1. Rb3LaCl6 (rubidium lanthanum chloride) (C2/m, monoclinic): r2SCAN meta-GGA lattice parameter along the a axis 13.66 Å, b 8.031 Å, cell parameter along the c axis 8.148 Å, density 2.703 g cm⁻³, average nearest-neighbor distance ⟨d_NN⟩ 2.934 Å, angle between the a and c axes of the conventional cell 123.3 °
2. CSiY3 (Pm-3m, cubic), on the lattice of Sc3SiC: GGA-PBEsol density of electronic states g(E) within roughly 0.2 eV on either side of the Fermi level 0.311 states/eV per atom
3. Rb2CAs2 (C2/m): GGA-PBEsol (remark: without LO-TO splitting) highest phonon wavenumber at q = 0 (without LO–TO splitting) 1102 1/cm
4. Cl2F2KNi (P4/mmm, tetragonal): PBEsol+U density of electronic states g(E) within roughly 0.2 eV on either side of the Fermi level 0.186 states/eV per atom
5. La3CAs (Pm-3m): HISS+SOC calculated band gap 0.00 eV
6. HgPb3SeTe3 (Amm2, orthorhombic): mBEEF (remark: doubtful) m_e* 0.25 m_0
7. CsPbCO3F (P-6m2), +0.5% biaxial strain in the (0001) plane: PET-OMat-S (machine-learned potential) (remark: without LO-TO splitting) highest phonon wavenumber at q = 0 (without LO–TO splitting) 1384 1/cm [lab value: unstrained CsPbCO3F (P-6m2): highest zone-centre phonon 1407 cm⁻¹ (vibrational spectroscopy)]
8. Br3ClHgRb2 (Cm, monoclinic): GGA-PBEsol (remark: without LO-TO splitting) highest phonon wavenumber at q = 0 (without LO–TO splitting) 250 1/cm
9. Al2LaZn3 (P6/mmm): GGA-PBEsol B_0 77 GPa
10. C2NaO2 (C2/m, monoclinic): r2SCAN meta-GGA lowest q = 0 optical phonon frequency ν_opt (minus sign if imaginary) 82.96 1/cm, average high-frequency dielectric constant 2.629, long-wavelength refractive index n_∞ averaged over polarisation directions 1.621
11. TiB3 (titanium boride) (C2/m, monoclinic): r²SCAN+rVV10 V/N 8.5 Å^3/atom
12. Al5As3P2 (Imm2, orthorhombic): GFN1-xTB (tight binding) V/N 21.5 Å^3/atom
13. LaCuSnS3 (lanthanum copper tin sulfide) (P21/m, monoclinic), +2% biaxial strain in the (001) plane, other dimensions held: r2SCAN meta-GGA (remark: doubtful: it relaxed to a cell whose proportions differ from the given one's by over 8%) calculated band gap 1.72 eV
14. Mo-Cu-Al compound Mo4CuAl3 (P3m1, trigonal): EAM (force field) V/N 16.7 Å^3/atom
15. Cl2O4Sr (Ccce, orthorhombic): HSE06+D3 calculated lowest direct band-gap energy E_dir 4.451 eV
16. FeO6PbSrTa (F-43m, cubic): LDA+SOC (remark: not the ground state) net magnetic moment μ 0.45 Bohr magnetons per atom
17. wurtzite SeZn (P63mc, hexagonal), +1% uniaxial strain along [11-20], other dimensions held: GGA-PBEsol (remark: without LO-TO splitting) highest phonon wavenumber at q = 0 (without LO–TO splitting) 212 1/cm [lab value: unstrained SeZn (zinc blende, F-43m): highest zone-centre phonon 205 cm⁻¹ (powder, 300 K, Raman scattering)]
18. Cl3F (Cmc21, orthorhombic), at 6 GPa: rVV10 calculated band gap 1.49 eV
19. Au-Cu-In compound Au2Cu3In (P-62m, hexagonal): HISS calculated band gap 0.00 eV
20. SrPbO3 (strontium lead oxide) (R-3, rhombohedral), on the lattice of BaPbO3: r2SCAN meta-GGA (remark: without LO-TO splitting) highest phonon wavenumber at q = 0 (without LO–TO splitting) 488 1/cm
21. Ca2YS3 (calcium yttrium sulfide) (P-3m1, trigonal): DFT-LDA ΔE_f -2.33 eV atom⁻¹
22. BiGaAlAs3 (bismuth gallium aluminum arsenide) (C2221, orthorhombic): HSE06 hybrid DFT density of electronic states g(E) within roughly 0.4 eV on either side of the Fermi level 0.113 states/eV per atom
23. Ti-Ag-Sn compound TiAgSn (F-43m, cubic), on the lattice of ScAgSn: HSE06 hybrid DFT calculated band gap 0.00 eV
24. S3Se2Sn5 (C2/m, monoclinic): GGA-PBEsol ΔE_f -0.46 eV atom⁻¹
25. AlGaMgS2SeTe (P1, triclinic), -0.8% biaxial strain in the (001) plane: HSE12 V/N 25.4 Å^3/atom
26. Cu2Sb (copper antimonide) (Fm-3m, cubic): r²SCAN+D3(BJ)-ATM density of electronic states g(E) within roughly 0.2 eV on either side of the Fermi level 0.355 states/eV per atom, average electron speed at the Fermi level 9.491 10⁵ m/s
27. Sc5AlN6 (scandium aluminum nitride) (P-3m1, trigonal): B3PW91 calculated band gap 1.43 eV
28. Ta-Mo compound TaMo5 (P2/m, monoclinic), -2% uniaxial strain along [100]: r2SCAN meta-GGA lattice parameter along the a axis 4.393 Å, b 4.531 Å, cell parameter along the c axis 5.263 Å, density 11.53 g cm⁻³, average nearest-neighbor distance ⟨d_NN⟩ 2.703 Å, minimum first-shell distance around Ta 2.728 Å
29. BaAgCl6 (barium silver chloride) (R-3m, rhombohedral): DFT-LDA density of electronic states g(E) within roughly 0.2 eV on either side of the Fermi level 0.340 states/eV per atom
30. Nb8TeS3 (I4mm): HSE06+D3(BJ) V/N 17.1 Å^3/atom
31. Nb-Ru compound Nb3Ru (Fm-3m, cubic), at 15 GPa: HSE06 hybrid DFT V/N 15.4 Å^3/atom
32. Mg5STe4 (I-4m2, tetragonal): r2SCAN meta-GGA lattice parameter along the a axis 4.479 Å, cell parameter along the c axis 31.01 Å, density 3.544 g cm⁻³, average nearest-neighbor distance ⟨d_NN⟩ 2.703 Å